DFT results

| Crystal | Symmetry | Functional | Volume [Å³/atom] | lab value |
|---|---|---|---|---|
| Cu2ZnCdMg2O6 | #8 | GGA-PBE | 13 | - |
| rhombohedral graphite (C) | - | DFT-LDA | 9 | volume 8.74 Å³/atom (diffraction) |
| GaIn4As5 | #8 | DFT-LDA | 26 | - |
| CrTi3N4 | #12 | GGA-PBEsol | 9 | - |
| rhombohedral perovskite AlBiO3 | - | MACE-MPA-0 (machine-learned potential) | 12 | - |
| L12 FePd3 | #221 | MEAM (force field) | 14 | - |
| AlYO3 | #167 | WC | 10 | AlYO3 (P63/mmc): volume 12.34 Å³/atom (diffraction) |
| YSc4N5 | I4/mmm | PET-OMat-S (machine-learned potential) | 12 | - |